Calculated properties

When a neutral O interstitial defect (O(i)) in monoclinic AlB5N6 (Cm) (36-atom host supercell, chemical potentials taken from the elemental phases) is calculated with DFT (PBE) (remark: doubtful: it includes the strain energy of another functional's geometry), the formation energy is 0.53 eV.

We ran optB86b-vdW on P-site Se (Se(P)) in orthorhombic Al2NP (C222) (ε_biaxial = +0.8%, strain plane (110) in the ordered-cell basis, doping level 1/8) and found that its density of states within about 0.4 eV of the Fermi level is 0.061 states/eV per atom.

When an atomically thin sheet of rhombohedral Zn2NCl (R3m) (1L nanosheet) is calculated with HSE06 hybrid DFT, the computed band gap is 1.63 eV. Measurements on bulk Zn2NCl (Pna21) find a band gap of 3.21 eV.

When orthorhombic PbBaO3 (Imma) is calculated with DFT (PBE), the formation energy is -1.69 eV/atom.

When P substituting for S in rock-salt CdS (Fm-3m) (1 in 16) is calculated with DFT (PBEsol), the substitution energy is 2.07 eV.

We ran revPBE on the (0 1 0) monoclinic ZnCd2S2Se surface (Cm) (8.0 Å slab) and found that its electron affinity is 3.78 eV.

When the (0 1 0) monoclinic LiSbSe2 surface (Cm) (11.4 Å slab) is calculated with HSE06@PBE, the computed smallest direct gap is 1.125 eV.

We ran WC on the (11-20) trigonal Sn2GeSeTe2 surface (P3m1) (8.5 Å slab) and found that its ionization energy is 4.61 eV.

We ran DFT (PBEsol) on S-site I (I(S)) in trigonal Hf2SSe3 (P3m1) (1 out of 4) (remark: doubtful: it includes the strain energy of another functional's geometry) and found that its substitution energy is 0.80 eV.

We ran DFT (PBE) on a neutral As-on-In antisite in In2AlAs3 (I-4m2) (30-atom cell, from the pure elements) and found that its formation energy is 1.54 eV.

We ran DFT (PBEsol) on the (1 0 1) tetragonal ZrO2 surface (11.8 Å slab) and found that its electron affinity is 3.20 eV. In the lab, ZrO2 (phase not stated) shows an electron affinity of 2.5 eV.

When a sheet of V2PAsS6 (Cm) (1 layer) is calculated with DFT-LDA (remark: doubtful: it includes the strain energy of another functional's geometry), the formation energy is -0.58 eV/atom.

We ran r2SCAN+D3(BJ) on an atomically thin sheet of monoclinic Sb3GaSeS3Te2 (Cm) (2-layer stack) and found that its cleavage energy is 0.34 J/m2.

When Cr-site Zn (Zn(Cr)) in rhombohedral CrCuS2 (R3m) (1 out of 7) is calculated with DFT (PBE), the net spin moment of the cell is 17.03 μB and the largest spin moment on one atom is 2.616 μB.

We ran r2SCAN+SOC on orthorhombic Al4WTi (Amm2) and found that its density of states within about 0.2 eV of the Fermi level is 0.571 states/eV per atom.

We ran rev-vdW-DF2 on an atomically thin sheet of rhombohedral GeSb2Se4 (R3m) (1L nanosheet) (remark: doubtful: the gap is so narrow that the bands may be crossed or inverted) and found that its computed band gap is 0.07 eV.